Rh2O3(II)-type In₂O₃, +1.2% shear strain between [001] and [010]
functional: PET-OMAD-S (machine-learned potential)
energy relative to the unstrained cell: 0.315 meV/atom
shear stress: 0.693 GPa

Nb2O5 in P-1
functional: rev-vdW-DF2
mean electron mass: 1.42 electron masses
lab value: Nb2O5 (α): electron mass 4 m_e (oxygen-deficient, n-type, Seebeck effect)

triclinic C₂₀H₁₄N₂O₈ in No. 2, at 2 GPa
functional: r²SCAN+D3(BJ)
change in volume: -8.605 %

CuAg3C4N4S4 in P1
functional: PET-OMAD-S (machine-learned potential)
volume: 17.0 Å³ per atom

monoclinic GaNbO₄ in No. 12, +3% biaxial strain in the (001) plane
functional: HSE06 hybrid DFT
calculated smallest direct gap: 5.195 eV

rock-salt SnSb in No. 225
functional: DFT (PBEsol)
density of states within about 0.2 eV of the Fermi level: 0.446 states/eV per atom
mean Fermi velocity: 13.61 10⁵ m/s
shear modulus (Hill average): 28.47 GPa
Young's modulus (Hill average): 73.65 GPa
Poisson's ratio (Hill average): 0.293
longitudinal speed of sound in a polycrystal: 3.711 km/s

rhombohedral Rb₃K₂AuSb₂ in No. 166
functional: PET-OMAD-S (machine-learned potential)
shear modulus (Hill average): 7.60 GPa
Young's modulus (Hill average): 19.69 GPa
elastic constant C11: 30.38 GPa
elastic constant C12: 11.82 GPa
elastic constant C13: 5.59 GPa
elastic constant C33: 37.34 GPa

hexagonal SrAg₃Al₂ in No. 191
functional: r2SCAN meta-GGA
density of states within about 0.2 eV of the Fermi level: 0.452 states/eV per atom

AgSnGaF6 in P3, +1.5% biaxial strain in the (0001) plane
functional: r²SCAN+rVV10
volume: 13.2 Å³ per atom

monoclinic ordered Si₀.₇₅Ge₀.₂₅C in No. 8, Cm order with 38% unlike pairs
functional: r2SCAN meta-GGA
density: 3.971 g/cm³
mean distance to the nearest neighbour: 1.892 Å
lattice constant a: 21.11 Å
lattice constant b: 3.115 Å
lattice constant c: 5.393 Å
β of the conventional cell: 104.8 °

tetragonal Ag₆ZnGa in No. 123
functional: r2SCAN meta-GGA
remark: doubtful: the k-mesh, or the interpolation on it, may be too coarse
lattice constant a: 4.105 Å
lattice constant c: 7.924 Å

orthorhombic ordered Sr₀.₅Ca₀.₅SnO₃ in No. 31
functional: rigid-ion Morse (force field)
bulk modulus: 156 GPa

orthorhombic Pb₂MgSnS₄ in No. 25
functional: r2SCAN meta-GGA
energy of formation: -0.79 eV per atom

monoclinic C₂N₄O₄S₃ in No. 15
functional: PET-OMAD-S+D3(BJ) (machine-learned potential)
remark: without LO-TO splitting
top optical phonon: 1555 cm⁻¹

trigonal Ta₃Si₅C₈ in No. 156
functional: HSE06 hybrid DFT
density of states within about 0.4 eV of the Fermi level: 0.219 states/eV per atom

Al2Te3 in I41md
functional: HSE06 hybrid DFT
bulk modulus: 20 GPa

C4H9PO4S in Pc
functional: rVV10
remark: doubtful
mean electron mass: 3.31 electron masses

monoclinic C₂H₉N₄O₄P in No. 9, at 2 GPa
functional: PET-OMat-S+D3(BJ) (machine-learned potential)
volume: 8.2 Å³ per atom
lab value: C2H9N4O4P (Cc) at ambient pressure: volume 9.31 Å³/atom (293 K, diffraction)

NiB4 in R-3m
functional: DFT-LDA
volume: 7.0 Å³ per atom

monoclinic ZrSn₂PtSe₈ in No. 10
functional: HSE06+D3
volume: 25.8 Å³ per atom

monoclinic PbTeO₃ in No. 14
functional: MACE-MPA-0 (machine-learned potential)
remark: without LO-TO splitting
top optical phonon: 706 cm⁻¹

Ag4Fe2Sn2Se7S in Pm
functional: PBEsol+SOC
net moment: 0.00 μB per atom

orthorhombic Fe₂CoNi₅ in No. 47, +1.2% uniaxial strain along [001]
functional: PET-OMat-S (machine-learned potential)
energy relative to the unstrained cell: 0.672 meV/atom
uniaxial stress, positive in tension: 1.662 GPa

orthorhombic ordered Sn₀.₆Ge₀.₄ in No. 44, -0.5% uniaxial strain along [001]
functional: DFT (PBEsol)
volume: 29.6 Å³ per atom